Computed values

Formula  Space group  System  Theory  Result  experiment
Ca2AuGa3  Cm  -0.8% uniaxial strain along [001]  HSE06  density of states within about 0.2 eV of the Fermi level 0.313 states/eV per atom; energy relative to the unstrained cell 0.327 meV/atom; uniaxial stress, positive in tension -0.687 GPa  -
SrAgIn2Ge  I4mm  -  r²SCAN  resistivity at 300 K 16.6 μΩ cm  -
Mg2Zn4Sb3As  Cm  -  PBEsol  formation energy -0.15 eV/atom  -
LiAgIn2Se4  I-4  -  HLE17  electron effective mass 0.25 m_e  -
SrAgZnSi2  I-4m2  -  HSE12s  bulk modulus 69 GPa  -
C4N6  Cmce  -  r²SCAN+D3(BJ)  volume 13.6 Å³/atom  volume = 14.21 Å³/atom (150 K, diffraction)
Y2CoPtB  P4/mmm  -1.5% biaxial strain in the (110) plane  r²SCAN  density of states within about 0.2 eV of the Fermi level 0.570 states/eV per atom; energy relative to the unstrained cell 5.410 meV/atom; mean in-plane stress, positive in tension -3.319 GPa  -
KLiF2  R-3m  -  PBEsol  volume 20.2 Å³/atom  -